Calculated properties

Task: estimate the PBEsol result for TeO3 (P6322).
Answer: mean atomic volume 11.1 Å³ per atom
Experiment gives TeO3 (R-3c) a volume of 11.35 Å³/atom (diffraction).

Task: estimate the PET-OMat-S (machine-learned potential) result for BaSi7P10 (P1) (+0.8% biaxial strain in the (001) plane).
Answer: mean atomic volume 21.0 Å³ per atom

Task: estimate the r²SCAN+D3(BJ) result for tetragonal CS2 (P4_2/mnm).
Answer: mean atomic volume 26.9 Å³ per atom

Q: What does r²SCAN+D3(BJ) give for monoclinic C3H9ClSi (P2_1/m) (pressurized to 2 GPa)?
A: The mean atomic volume is 9.3 Å³ per atom.
Experiment gives C3H9ClSi (P21/m) at ambient pressure a volume of 11.72 Å³/atom (157 K, diffraction).

Q: What does HSE06 give for rhombohedral RuGaCl6 (R-3)?
A: The mean atomic volume is 21.0 Å³ per atom.

Q: What does PBEsol give for cubic Laves phase HfNi2?
A: The mean atomic volume is 13.3 Å³ per atom.
Measurements on it find a volume of 13.72 Å³/atom (diffraction).

Q: What does PBEsol give for triclinic Ag4CdHgSn2S4Se4 (P1) (pressurized to 2 GPa)?
A: The mean atomic volume is 24.6 Å³ per atom.

Task: estimate the PBEsol result for orthorhombic NaK3ZrSe2S2 (Cmm2).
Answer: mean atomic volume 50.9 Å³ per atom

Task: estimate the PBEsol result for Zr2B3 (Cmcm).
Answer: mean atomic volume 11.3 Å³ per atom

Q: What does PET-OMat-S (machine-learned potential) give for NbAg5Zn4 (P4/mmm)?
A: The mean atomic volume is 16.5 Å³ per atom.

Task: estimate the PBEsol result for trigonal InAl5As3P3 (P3m1) (pressurized to 6 GPa).
Answer: mean atomic volume 20.9 Å³ per atom

Q: What does r²SCAN give for Ag5Si (Amm2) (+1% uniaxial strain along [100])?
A: The mean atomic volume is 17.0 Å³ per atom.

Task: estimate the r²SCAN+rVV10 result for rhombohedral Sc2FeVO6 (R3).
Answer: mean atomic volume 10.7 Å³ per atom

Q: What does PET-OMat-S (machine-learned potential) give for monoclinic MnCu3Fe6Al6 (C2) (ε_biax = +0.5% in the (010) plane)?
A: The mean atomic volume is 12.2 Å³ per atom.

Q: What does PBEsol give for orthorhombic Hf3Fe (Cmcm)?
A: The mean atomic volume is 18.5 Å³ per atom.

Q: What does HSE06 give for Sr2CdGeN (P21/m) (-3% biaxial strain in the (001) plane)?
A: The mean atomic volume is 24.2 Å³ per atom.